Computed values

When C3GeSnV3 [P3m1] is calculated with rVV10, the crystallographic density Dx is 5.193 g/cm^3, the average nearest-neighbour interatomic distance is 2.083 Å, the lattice parameter a is 3.210 Å, the length of lattice vector c is 13.62 Å and the d_avg (V site to first-shell neighbours) is 1.953 Å.
When 2H-AuAlO2 [P63/mmc] is calculated with optB88-vdW, the calculated Eg (direct) is 1.909 eV.
We ran GW (G0W0 from PBE) on Ge2SSe [P21/m] and found that its calculated Eg (direct) is 1.416 eV. In the lab, Ge2SSe (alloy, Pnma) shows a smallest direct gap of 1.38 eV (polarised absorption and photoreflectance).
When CuAlTi2O6 [R3] (-1% uniaxial strain along [1-100]) is calculated with HSE, the calculated Eg (direct) is 2.202 eV.
We ran MACE-MPA-0 (machine-learned potential) on HfO6Sr2Ti [I4/m] (+1.5% biaxial strain in the (001) plane) and found that its volume is 13.4 Å3/atom.
We ran rigid-ion Morse (force field) on GeO8SiSn2 [P-4m2] and found that its elastic stiffness constant C44 is 33.53 GPa, its Poisson's ratio (Voigt–Reuss–Hill average) is 0.394, its longitudinal wave speed cL in a polycrystal is 6.735 km s⁻¹, its isotropic aggregate VS is 2.818 km s⁻¹ and its elastic Debye temperature θD is 330.9 K.
We ran r²SCAN on MoSe4W [P-6m2] (+1% biaxial strain in the (0001) plane) and found that its harmonic average of the effective mass of holes over crystal directions is 0.778 m_e.
When VSnPtSe6 [P3m1] (+1.5% uniaxial strain along [11-20], other dimensions held) is calculated with rev-vdW-DF2, the magnetization M is 0.14 μB per atom.
We ran r²SCAN on titanium(IV) telluride [Pa-3] (on the lattice of HfTe2) and found that its maximum spin magnetic moment on a single atom is 1.440 Bohr magnetons.
We ran GFN1-xTB (tight binding) on AgCuCl2 [R3m] (at 1.5 GPa) (remark: without LO-TO splitting) and found that its highest Γ-point phonon frequency is 272 cm-1.
We ran PW91 on AgAlCuNi [F-43m] and found that its volume is 13.8 Å3/atom.
We ran CHGNet 0.3.0 (machine-learned potential) on FeMnPt6 [P4/mmm] (+1.5% biaxial strain in the (100) plane) and found that its volume is 15.1 Å3/atom.
When diantimony tritelluride [Pnma] is calculated with PBE+D3(BJ), the compression modulus is 28 GPa. In the lab, Sb2Te3 (R-3m) shows a bulk modulus of 40 GPa (equation of state with B' = 4.0).
When In4GaAs2Sb3 [R3m] (+1% biaxial strain in the (001) plane) is calculated with PET-OMat-S (machine-learned potential), the strain-induced change in total energy is 1.735 meV/atom and the mean in-plane normal stress in the tension-positive convention is 0.876 GPa.
When Ca4Se3Te [Cm] is calculated with MACE-MPA-0+D3(BJ) (machine-learned potential), the lowest zone-centre optic mode frequency (negative when imaginary) is 28.16 cm-1.
When Fe2NiPt [Cmmm] (-3% uniaxial strain along [001], other dimensions held) is calculated with GGA-PBE, the magnetization M is 1.59 μB per atom.
We ran PET-MAD-S 1.6 (machine-learned potential) on cubic LaAlO3 [Pm-3m] (+2.25% shear strain between [001] and [110]) (remark: without LO-TO splitting) and found that its highest Γ-point phonon frequency is 661 cm-1.
We ran PET-OMat-S (machine-learned potential) on AlC2W3 [P63/mmc] and found that its Hill-averaged shear modulus GH is 100.8 GPa, its isotropic Young's modulus in the Voigt–Reuss–Hill (VRH) scheme is 264.2 GPa, its elastic stiffness constant C11 is 357.6 GPa, its elastic stiffness constant C12 is 140.2 GPa, its elastic stiffness constant C13 is 192.1 GPa and its elastic stiffness constant C33 is 326.7 GPa.
When Ni2O6SrZr [P4/mmm] (at 12 GPa) is calculated with WC, the density of states N(E) averaged over approximately EF ± 0.2 eV is 0.246 states/eV per atom.
We ran PET-OMAD-S (machine-learned potential) on AuGeLi2 [F-43m] and found that its volume is 14.5 Å3/atom. In the lab, AuGeLi2 (F-43m) shows a volume of 14.68 Å³/atom (diffraction).
When Fe3Ni5Pt2 [C2/m] is calculated with PET-OMat-S (machine-learned potential), the lowest zone-centre optic mode frequency (negative when imaginary) is 74.74 cm-1.
When tetradymite-type Sb2SeTe2 [R-3m] (+1% biaxial strain in the (0001) plane) is calculated with DFT-LDA (remark: without LO-TO splitting), the highest Γ-point phonon frequency is 177 cm-1. In experiments on unstrained Sb2SeTe2 (rhombohedral tetradymite-type, R-3m), the highest zone-centre phonon is 168 cm⁻¹ (300 K, polarised micro-Raman).
We ran r²SCAN on N3NbTa3Zr2 [Cm] (+1% biaxial strain in the (001) plane) and found that its density of states N(E) averaged over approximately EF ± 0.2 eV is 0.315 states/eV per atom, its strain-induced change in total energy is 3.876 meV/atom and its mean in-plane normal stress in the tension-positive convention is 4.366 GPa.
When gallium monoarsenide [P63/mmc] is calculated with GGA-PBEsol, the density of states at the Fermi level is 0.407 states/eV per atom, the mean Fermi speed is 8.427 10⁵ m/s and the relative energy vs. the sphalerite-type polymorph is 276.7 meV/atom.